Simulation summary

crystal, space group, system, lab value, functional, remark, calculated energy band gap [eV]
La2AuZnSi2, P-6m2, -, -, optB88-vdW, -, 0.00
TiPtPdAu, I-4m2, -, -, DFT (LDA), -, 0.00
ZrSnS4, I-4, -, -, GLLB-SC, -, 2.82
CrB-type YGe, -, -, "band gap 0 eV (metallic, no gap)", r2SCAN-L, -, 0.00
CuAu-ordered AlGaN2, P-4m2, 1 + 1 superlattice, -, HSE06@PBE, -, 4.18
ScCoBC, Pmm2, 3:3 superlattice, -, HISS, -, 0.00
Fe2Co2PtNi, P6mm, 1:1 superlattice, -, PBEsol+SOC, -, 0.00
HfIrSi, Pnma, -, "band gap 0 eV (C37 (Co2Si type), a metal, no gap)", DFT-HSE06, -, 0.00
Sc4AuAg2Cd, R-3m, -, -, HSE12s, -, 0.00
chalcopyrite AgInS2, I-42d, -, band gap 1.87 eV (300 K), WC, -, 0.31
CoNiAu2Cu2In2, P-4m2, 1:1 superlattice, -, PBEsol+DMFT, not the ground state, 0.00
CaPtSi, P4/nmm, -, -, DFT-r2SCAN, -, 0.00